Calculated properties

With rev-vdW-DF2, we obtain for monoclinic NiAsSe₃ in C2/m a formation energy of -0.1 eV per atom. With DFT (PBEsol), we obtain for CSi2N4 in P21/m a formation energy of -0.5 eV per atom. Calculations on trigonal K₉Te₃HF₂ in P-3m1 with DFT (PBEsol) yield a formation energy of -1.4 eV per atom. Calculations on monoclinic Mg₂CdZnTe₂O₂ in Pm with SevenNet-0 (machine-learned potential) (remark: doubtful: it relaxed to a cell whose proportions differ from the given one's by over 8%) yield a formation energy of -1.2 eV per atom. Calculations on a sheet of δ-GaSe in P63mc (1 layer) with PET-OMat-S+D3(BJ) (machine-learned potential) yield a formation energy of -0.5 eV per atom. With rSCAN, we obtain for defect chalcopyrite CdIn₂Se₄ in I-4 (remark: doubtful: it includes the strain energy of another functional's geometry) a formation energy of -0.7 eV per atom. Calculations on cubic NaLi₃H₄ in Pm-3m with r2SCAN meta-GGA yield a formation energy of -0.4 eV per atom. Experimentally, SrSi2 (I41/amd) has a formation enthalpy of -120.9 kJ/mol (298 K, Knudsen effusion mass spectrometry and weight loss). With DFT (PBEsol), we obtain for SrSi2 in P4332 a formation energy of -0.4 eV per atom. With PBE+D3(BJ), we obtain for monoclinic HfSnS₂Se₂ in P2/m a formation energy of -0.9 eV per atom. With r2SCAN meta-GGA, we obtain for W2Cr2P3N in P3m1 (remark: doubtful: it includes the strain energy of another functional's geometry) a formation energy of -0.3 eV per atom. Calculations on cubic Li₄AlGa₃C₄ in P-43m with PET-OMAD-S (machine-learned potential) yield a formation energy of 0.0 eV per atom. With DFT-LDA, we obtain for rhombohedral NaBa₃BiO₆ in R-3c a formation energy of -2.4 eV per atom. Calculations on monoclinic Cd₂TeS in Cm with DFT (PBEsol) yield a formation energy of -0.5 eV per atom. With PET-OMAD-S (machine-learned potential), we obtain for rhombohedral Li₃NbTe₃S in R3m a formation energy of -0.7 eV per atom. With SevenNet-0 (machine-learned potential), we obtain for Co2GaAl2 in P3m1 a formation energy of -0.5 eV per atom. Experimentally, La2Zr2O7 (Fd-3m) has a formation enthalpy of -4102 kJ/mol (powder, 298 K, high-temperature oxide melt drop solution calorimetry). With PW91, we obtain for La2Zr2O7 in Fd-3m (remark: doubtful: it includes the strain energy of another functional's geometry) a formation energy of -3.6 eV per atom.